Simulation summary

Formula; Space group; Theory; Polycrystalline P-wave velocity [km/s]; Polycrystalline shear wave velocity [km/s]; Debye temperature Θ_D from the average sound velocity [K]; experimental value
Na2PdH6; Fm-3m; PET-OMat-S (machine-learned potential); 3.895; 2.276; 338.6; -
In2CrTeO8; Cmmm; DFT-PBEsol; 6.657; 3.457; 506.8; -
MnRh2Sb; I4/mmm; DFT-PBEsol; 5.298; 2.674; 363.0; -
Ba2HfNbO6; Fm-3m; MACE-MPA-0 (machine-learned potential); 5.979; 3.311; 448.7; -
BaCaAuO2Cl; P2/m; DFT-PBEsol; 3.631; 1.803; 215.7; -
PdSnS; P213; PET-OMAD-S (machine-learned potential); 4.594; 2.296; 287.6; -
zinc-blende ZnS; F-43m; DFT-r2SCAN; 5.562; 2.969; 367.2; longitudinal speed of sound = 5.4 km/s (from the elastic moduli and density), transverse speed of sound = 2.56 km/s (sphalerite, mean value for mineral), Debye temperature = 329 K (zinc blende, from elastic constants)
MnIrCoPb; Imm2; DFT-PBEsol; 4.192; 1.844; 251.5; -
Pd2InPb3; Fmm2; DFT-PBEsol; 3.151; 1.517; 180.9; -
Ti2Fe3Pt4; C2/m; DFT-PBEsol; 4.955; 2.590; 359.6; -
La2Sc4As2S; Cm; DFT-PBEsol; 4.536; 2.543; 296.0; -
Mg2VO4; Fd-3m; MACE-MPA-0 (machine-learned potential); 8.429; 4.551; 683.7; -
Rb3TeF; Pm-3m; PET-MAD-S 1.6+D3(BJ) (machine-learned potential); 3.109; 1.796; 185.8; -
Sn2Ni4SeS5; Cm; DFT-PBEsol; 4.343; 2.283; 297.5; -
Ta2VNi6Zn3; Cmmm; DFT-PBEsol; 5.242; 2.664; 385.4; -
FeNi4; I4/m; DFT-r2SCAN; 6.140; 3.271; 492.5; -
Mo2AsP; Pmc21; DFT-HSE06; 6.657; 3.743; 502.2; -
SnGeCSi5; P222; DFT-PBEsol; 6.412; 3.512; 438.4; -
YScZnIn; F-43m; PET-OMat-S (machine-learned potential); 4.207; 2.208; 259.1; -
NiPdIr4Si4; C2/m; DFT-PBEsol; 4.891; 2.064; 289.7; -
ordered GaSb0.875P0.125; P3m1; PET-OMat-S (machine-learned potential); 4.032; 2.362; 254.5; -
Cs2NaLiTeSe; I212121; DFT-PBEsol; 2.687; 1.470; 150.9; -
Nb5MoC6; P-62m; DFT-PBEsol; 7.690; 3.977; 593.5; -
MgZn2HgSeTe3; Pm; GAM; 3.262; 1.796; 186.9; -